DFT results

Task: estimate the PBE result for rutile hafnium oxide ((001)-plane biaxial strain: +2%, cell clamped out of plane).
Answer: mean distance to the nearest neighbour 2.110 Å, shortest distance from O to its first shell of neighbours 2.110 Å and longest distance from O to its first shell of neighbours 2.144 Å

Q: What does vdW-DF2 give for ordered Zr0.5Ti0.5N (#123) ((100) plane strained biaxially by +1.5%)?
A: The density of states within about 0.2 eV of the Fermi level is 0.444 states/eV per atom and the mean Fermi velocity is 6.793 10⁵ m/s.

Q: What does PBEsol give for CSi7 (#146) ((0001) plane strained biaxially by +0.8%)?
A: The lattice constant a is 8.821 Å, the lattice constant c is 5.605 Å, the density is 2.751 g/cm³, the mean distance to the nearest neighbour is 2.087 Å, the shortest distance from C to its first shell of neighbours is 1.906 Å and the longest distance from C to its first shell of neighbours is 1.991 Å.

Q: What does LDA give for VNbS4 (Cmmm) (at 2 GPa)?
A: The calculated band gap is 0.00 eV.

Task: estimate the PBE result for wurtzite CdTe (P63mc).
Answer: lowest optical phonon at the zone centre (negative if imaginary) 23.85 cm⁻¹

Experimentally, unstrained Ta2O5 (Amm2) has a band gap of 4.0 eV (powder, diffuse reflectance).
Q: What does r2SCAN give for tantalum pentoxide (#25) (under uniaxial strain of +1% in the [001] direction, other dimensions fixed)?
A: The calculated smallest direct gap is 3.153 eV.

Q: What does CHGNet 0.3.0 (machine-learned potential) give for WMoO6 (Amm2) (+2% biaxial strain in the (001) plane, other dimensions held) (remark: without LO-TO splitting)?
A: The highest zone-center phonon is 882 cm⁻¹.

Q: What does PBE give for AgInAsCl (#24)?
A: The lattice constant a is 6.275 Å, the lattice constant b is 6.712 Å, the lattice constant c is 11.32 Å, the density is 4.640 g/cm³, the mean distance to the nearest neighbour is 2.594 Å and the shortest distance from Ag to its first shell of neighbours is 2.538 Å.

Task: estimate the revPBE result for a sheet of tin diselenide.
Answer: electron affinity 5.16 eV

In experiments on Pb0.8Sn0.2Te (alloy, Fm-3m), the band gap is 0.21 eV (300 K, p-type, electrolyte contact, near-surface region, capacitance-voltage extrapolation).
Task: estimate the HSE06 result for Pb4SnTe5 (#139).
Answer: calculated band gap 0.73 eV

Q: What does PBE give for Sr2ZrPbO6 (P4/mmm) (remark: without LO-TO splitting)?
A: The highest zone-center phonon is 717 cm⁻¹.

Q: What does SCAN give for TaMoSe2Te2 (#187) ((0001) plane strained biaxially by +3.6%)?
A: The density of states within about 0.2 eV of the Fermi level is 0.555 states/eV per atom.

As measured, unstrained MgTe (P63mc) has a volume of 33.00 Å³/atom (diffraction).
Q: What does PBEsol give for wurtzite MgTe (P63mc) (+1% biaxial strain in the (11-20) plane)?
A: The volume is 33.7 Å³ per atom.

Q: What does LAK give for BaSnZr2O6 (#123)?
A: The calculated band gap is 3.67 eV.

Task: estimate the rVV10 result for ordered W0.25Mo0.75Te2 (#25).
Answer: lowest optical phonon at the zone centre (negative if imaginary) 22.30 cm⁻¹

Experimentally, unstrained BaTiO3 (tetragonal, P4mm) has a band gap of 3.3 eV.
Q: What does PBE give for rhombohedral BaTiO3 (R3m) (-0.8% biaxial strain in the (0001) plane)?
A: The calculated band gap is 2.57 eV.